First-principles data

Within DFT-PBE, hexagonal Ni6BeSi2 (#189) is found to have a volume of 10.5 Å³/atom.

monoclinic Mn2Sb3O10 (#12) was studied in r²SCAN+rVV10, where its volume equals 11.6 Å³/atom.

Within DFT-r2SCAN, YRh3B2 (P6/mmm) (no spin) is found to have a volume of 13.1 Å³/atom.

Within DFT-r2SCAN, orthorhombic KAg(CO3)F (#46) is found to have a volume of 14.5 Å³/atom.

Bi2Mn3O9 (P2/m) was studied in r²SCAN+U, where its volume equals 15.8 Å³/atom.

Within r²SCAN+rVV10, cubic Cs2Sn2Se2S3 (#215) is found to have a volume of 41.2 Å³/atom.

hexagonal HfOsGe (#189) was studied in DFT-r2SCAN, where its volume equals 16.3 Å³/atom.

Within r²SCAN+rVV10, tetragonal Cu2TaS4 (#121) is found to have a volume of 21.3 Å³/atom.

Within r²SCAN+rVV10, Ca(OH)Br (P63mc) is found to have a volume of 17.0 Å³/atom.

Within r²SCAN+U, Bi2MgMnO6 (R3) is found to have a volume of 12.0 Å³/atom.

monoclinic Na2CaBe2F8 (#15) was studied in r²SCAN0, where its volume equals 11.7 Å³/atom.

Experimentally, CsGeI3 (R3m) has a volume of 42.79 Å³/atom (293 K, diffraction). Within rev-vdW-DF2, rhombohedral perovskite CsGeI3 is found to have a volume of 42.2 Å³/atom.

Within DFT-r2SCAN, cubic Hf2VCo (#225) is found to have a volume of 17.2 Å³/atom.

Within r²SCAN+rVV10, triclinic Ni2FeCl7 (#1) is found to have a volume of 20.8 Å³/atom.

monoclinic KHSeO4 (#14) was studied in r²SCAN+rVV10, where its volume equals 14.3 Å³/atom.

Measurements on Bi2S3 (Pnma) find a volume of 25.36 Å³/atom (diffraction). bismuthinite (Bi2S3) was studied in DFT-r2SCAN, where its volume equals 26.1 Å³/atom.

Within r²SCAN+U, monoclinic Co3Fe6Ge3O16 (#8) is found to have a volume of 10.6 Å³/atom.

hexagonal ZrAuAl (#187) was studied in DFT-r2SCAN, where its volume equals 18.5 Å³/atom.

Within r²SCAN+rVV10, K2US4 (I4/mmm) is found to have a volume of 29.6 Å³/atom.

Within HSEsol, orthorhombic Si2P2S (#36) is found to have a volume of 19.6 Å³/atom.

hexagonal GdPdAl was studied in DFT-r2SCAN, where its volume equals 20.2 Å³/atom.

When CaTe (Fm-3m) is measured, the volume is 31.93 Å³/atom (diffraction). Within HSEsol, B3 CaTe is found to have a volume of 43.4 Å³/atom.

Measurements on (Cl3)(AsF6) (P21/c) find a volume of 17.96 Å³/atom (130 K, diffraction). Within r²SCAN+D4, monoclinic (Cl3)(AsF6) (#13) is found to have a volume of 16.9 Å³/atom.

Within r²SCAN+D4, orthorhombic Bi3Sb (#62) is found to have a volume of 34.3 Å³/atom.

Within r²SCANh, monoclinic LiCuMgS2 (#10) is found to have a volume of 15.6 Å³/atom.

Within r²SCAN+rVV10, V2NiSb2 (P-6m2) is found to have a volume of 17.6 Å³/atom.

In experiments on TmCu2Ge2 (I4/mmm), the volume is 16.46 Å³/atom (diffraction). tetragonal TmCu2Ge2 (#139) was studied in DFT-r2SCAN, where its volume equals 16.3 Å³/atom.

trigonal Na8MnO (#164) was studied in DFT-r2SCAN, where its volume equals 30.6 Å³/atom.

Within DFT-r2SCAN, Sr2NiIr3 (P63/mmc) is found to have a volume of 18.6 Å³/atom.

When CuAlS2 (I-42d) is measured, the volume is 18.57 Å³/atom (diffraction). Within r²SCAN+rVV10, chalcopyrite CuAlS2 is found to have a volume of 18.2 Å³/atom.

Within r²SCAN+rVV10, orthorhombic Y2TcS4 (#36) is found to have a volume of 19.8 Å³/atom.

Measurements on Lu2O3 (I213) find a volume of 13.94 Å³/atom (diffraction). Within DFT-PBE, Lu2O3 (Pbcn) is found to have a volume of 13.5 Å³/atom.